GaAlO3 [R3] by HSE06@PBE => calculated energy gap 5.44 eV [expt.: GaAlO3 (alloy, R-3c): band gap 6.45 eV (film, XPS energy-loss onset)]
CaZnO2 [R-3m], R-3m configuration, 38% heteroatomic pairs by DFT-LDA => calculated energy gap 2.17 eV